Computed values

With DFT-PBEsol, we obtain for InAl$_{2}$GaAs$_{3}$Sb [P1] (ordered P1 structure with 58% unlike-atom pairs) (remark: doubtful: it relaxed to a cell whose proportions differ from the given one's by over 8%) a volume of 25.5 Å³ per atom.

As measured, LiCl (Fm-3m) has a volume of 17.00 Å³/atom (diffraction). With SevenNet-l3i5 (machine-learned potential), we obtain for LiCl (lithium chloride) [F-43m] a volume of 21.2 Å³ per atom.

Calculations on Pb$_{2}$ZrTiO$_{6}$ (PZT 50/50) [Amm2] with MACE-MPA-0+D3(BJ) (machine-learned potential) yield a volume of 14.0 Å³ per atom.

In the lab, PrN (Fm-3m) shows a volume of 17.07 Å³/atom (diffraction). With SevenNet-0 (machine-learned potential), we obtain for PrN (praseodymium nitride) [Fm-3m] a volume of 17.8 Å³ per atom.

Calculations on TiSiO4 [P-3m1] with rigid-ion Morse (force field) yield a volume of 20.0 Å³ per atom.

Calculations on InGa$_{2}$AlS$_{6}$ [R3] with DFT-PBEsol yield a volume of 18.7 Å³ per atom.

Experimentally, K2Te (Fm-3m) has a volume of 46.50 Å³/atom (diffraction). Calculations on K$_{2}$Te (potassium telluride) [P6$_{3}$/mmc] with DFT (LDA) yield a volume of 33.9 Å³ per atom.

As measured, ZrO2 (Fm-3m) at ambient pressure has a volume of 11.34 Å³/atom (diffraction). With rigid-ion Morse (force field), we obtain for cubic zirconia (at 16 GPa) a volume of 10.5 Å³ per atom.